compound, symmetry, case, theory, remark, result, observed
MgCaRb2Sb2, P-4m2, "neutral antisite magnesium on the calcium sublattice (Mg_{Ca}), calculated in a cell of 24 atoms", GW (G0W0@HSE06), -, calculated largest E_g near the Fermi energy 1.986 eV; calculated ε(lowest unoccupied) − ε(highest occupied) 1.986 eV, -
ordered Cd0.5Hg0.5Te, P3121, "neutral tellurium monovacancy (V_{Te}), calculated in a cell of 36 atoms", r²SCAN, -, calculated largest E_g near the Fermi energy 1.168 eV; calculated ε(lowest unoccupied) − ε(highest occupied) 1.168 eV, -
SrHfO3, Pnma, "V substituting for Sr, 1 in 8", r2SCAN+D3(BJ), doubtful, calculated largest E_g near the Fermi energy 2.420 eV, "SrHfO3 (Pnma): band gap 6.1 eV (film, spectroscopic ellipsometry)"
Al3Ga3ScN7, R3m, "carbon atom occupying a nitrogen lattice site (C_{N}) (site 4 of 7), C doping level: 3.57%", r2SCAN+D3(BJ), -, calculated largest E_g near the Fermi energy 1.353 eV; calculated ε(lowest unoccupied) − ε(highest occupied) 0.000 eV, -
ordered Y3Sc0.5Ga0.5N4, R-3m, "neutral yttrium monovacancy (V_{Y}) (site 3 of 3), calculated in a cell of 48 atoms", mBEEF, "doubtful: the moment doesn't fit the electron count, so bands are partly filled on this k-mesh", calculated largest E_g near the Fermi energy 1.228 eV; calculated ε(lowest unoccupied) − ε(highest occupied) 0.000 eV, -
ZnYGeN3, Cc, "gallium atom occupying a germanium lattice site (Ga_{Ge}), substitution level 1/6", HSE06, -, calculated largest E_g near the Fermi energy 2.468 eV; calculated ε(lowest unoccupied) − ε(highest occupied) 0.831 eV; total spin magnetic moment of the cell 1 μ_B; maximum atom-resolved spin moment 0.411 μ_B, -
thortveitite-type Sc2Ge2O7, C2/m, "silver atom occupying a scandium lattice site (Ag_{Sc}), Ag doping level: 25%", HSE06, -, calculated largest E_g near the Fermi energy 3.215 eV; calculated ε(lowest unoccupied) − ε(highest occupied) 1.470 eV, -
RbCl, R3m, -, PBEsol+SOC, -, calculated largest E_g near the Fermi energy 4.644 eV; calculated ε(lowest unoccupied) − ε(highest occupied) 4.644 eV, RbCl (Fm-3m): band gap 8.3 eV
IrGeSe, P-1, -, PBE0-1/3+SOC, -, calculated largest E_g near the Fermi energy 2.537 eV; calculated ε(lowest unoccupied) − ε(highest occupied) 2.537 eV, -
NaFr2AsBr6, Fm-3m, "phosphorus atom occupying an arsenic lattice site (P_{As}), substitution level 1/4", PBE0, -, calculated largest E_g near the Fermi energy 3.747 eV; calculated ε(lowest unoccupied) − ε(highest occupied) 3.747 eV, -
Zn2SrF6, P-31m, -, HSE06, -, calculated largest E_g near the Fermi energy 7.131 eV; calculated ε(lowest unoccupied) − ε(highest occupied) 7.131 eV, -
YNaSSe, R3m, "phosphorus atom occupying a selenium lattice site (P_{Se}), substitution level 1/7", HISS, "doubtful: the run may have ended in a false, metastable or unconverged electronic or spin state", calculated largest E_g near the Fermi energy 2.328 eV; calculated ε(lowest unoccupied) − ε(highest occupied) 0.000 eV; maximum atom-resolved spin moment 0.559 μ_B, -
2H-ScCuO2, P63/mmc, -, DD-r2SCANH, -, calculated largest E_g near the Fermi energy 3.972 eV; calculated ε(lowest unoccupied) − ε(highest occupied) 3.972 eV, ScCuO2 (phase not stated): band gap 3.5 eV
Bi2Se3O10, C2/c, "aluminum atom occupying a selenium lattice site (Al_{Se}) (3-fold site), substitution level 1/6", DD-RSH-CAM, -, calculated largest E_g near the Fermi energy 3.474 eV; calculated ε(lowest unoccupied) − ε(highest occupied) 2.638 eV; total spin magnetic moment of the cell 1 μ_B; maximum atom-resolved spin moment 0.379 μ_B, -
AgSc5S8, I-4m2, "selenium atom occupying a sulfur lattice site (Se_{S}) (next to 4 Sc), substitution level 1/16", optB88-vdW, -, calculated largest E_g near the Fermi energy 1.444 eV; calculated ε(lowest unoccupied) − ε(highest occupied) 1.444 eV, -
rock-salt PbSe, Fm-3m, "Zn substituting for Pb, 1 in 16", HSE06, -, calculated largest E_g near the Fermi energy 0.823 eV; calculated ε(lowest unoccupied) − ε(highest occupied) 0.823 eV, "undoped PbSe (Fm-3m): band gap 0.26 eV (295 K, optical absorption edge)"
ordered Hf0.5Ti0.5GeO4, Cm, "neutral antisite titanium on the germanium sublattice (Ti_{Ge}) (site 2 of 2), calculated in a cell of 36 atoms", r²SCAN, -, calculated largest E_g near the Fermi energy 3.197 eV; calculated ε(lowest unoccupied) − ε(highest occupied) 3.197 eV, -
ZnLiRbO2, C2/m, "sulfur atom occupying an oxygen lattice site (S_{O}) (3-fold site), S doping level: 4.17%", N12-SX, -, calculated largest E_g near the Fermi energy 3.812 eV; calculated ε(lowest unoccupied) − ε(highest occupied) 3.812 eV, -
HfS3, P21/m, -, HSE06+D3(BJ), -, calculated largest E_g near the Fermi energy 1.963 eV; calculated ε(lowest unoccupied) − ε(highest occupied) 1.963 eV, band gap 1.95 eV
Sn3HfS8, Pm, "niobium atom occupying a tin lattice site (Nb_{Sn}) (site 2 of 3), substitution level 1/6", AK13, "doubtful: the moment doesn't fit the electron count, so bands are partly filled on this k-mesh", calculated largest E_g near the Fermi energy 0.223 eV; calculated ε(lowest unoccupied) − ε(highest occupied) 0.000 eV, -
Be4KAs3, P4/mmm, "neutral potassium monovacancy (V_{K}), calculated in a cell of 32 atoms", HSE12s, -, calculated largest E_g near the Fermi energy 1.028 eV; calculated ε(lowest unoccupied) − ε(highest occupied) 0.000 eV, -
MoCuO4-III, -, -, AM05, not the ground state; doubtful, calculated largest E_g near the Fermi energy 1.348 eV, -
SnPb5SSe5, P1, "neutral selenium monovacancy (V_{Se}) (site 2 of 5), calculated in a cell of 36 atoms", LDA, "doubtful: the cells may differ in a second way, such as a distortion that only some of them made, so their differences needn't come from the stated change", calculated largest E_g near the Fermi energy 0.352 eV; calculated ε(lowest unoccupied) − ε(highest occupied) 0.352 eV, -
rhombohedral LaAlO3, R-3c, "Ga substituting for Al, 1 in 8", HSE06, -, calculated largest E_g near the Fermi energy 5.468 eV; calculated ε(lowest unoccupied) − ε(highest occupied) 5.468 eV, "undoped LaAlO3 (R-3c): band gap 5.6 eV (single crystal, optical measurement)"
CdHgSeTe, P1, -, HSE06, -, calculated largest E_g near the Fermi energy 0.472 eV; calculated ε(lowest unoccupied) − ε(highest occupied) 0.472 eV, -
braggite (Pt3PdS4), -, "bismuth atom occupying a sulfur lattice site (Bi_{S}), substitution level 1/16", HSE06, -, calculated largest E_g near the Fermi energy 0.643 eV; calculated ε(lowest unoccupied) − ε(highest occupied) 0.000 eV, -
MgZn2SSe2, I-4m2, -, DD-r2SCANH, -, calculated largest E_g near the Fermi energy 3.590 eV; calculated ε(lowest unoccupied) − ε(highest occupied) 3.590 eV, -
Pb6SSe4Te, P1, -, HISS, -, calculated largest E_g near the Fermi energy 1.008 eV; calculated ε(lowest unoccupied) − ε(highest occupied) 1.008 eV, -
CdSiP2, I-42d, "selenium atom occupying a cadmium lattice site (Se_{Cd}), substitution level 1/10", HSE06, -, calculated largest E_g near the Fermi energy 1.873 eV; calculated ε(lowest unoccupied) − ε(highest occupied) 1.873 eV, undoped CdSiP2 (I-42d): band gap 2.2 eV
RbSbS2, P-1, "Te substituting for S (site 1 of 4), 1 in 16", r2SCAN50, -, calculated largest E_g near the Fermi energy 4.521 eV; calculated ε(lowest unoccupied) − ε(highest occupied) 4.521 eV, -
Ca2GeO4, Fddd, "antimony atom occupying a germanium lattice site (Sb_{Ge}), substitution level 1/6", GW (G0W0@HSE06), -, calculated largest E_g near the Fermi energy 3.200 eV; calculated ε(lowest unoccupied) − ε(highest occupied) 2.196 eV, -
GaAl3Sb4, I-42m, "Bi substituting for Sb, 1 in 20", r²SCAN, -, calculated largest E_g near the Fermi energy 1.062 eV; calculated ε(lowest unoccupied) − ε(highest occupied) 1.062 eV, -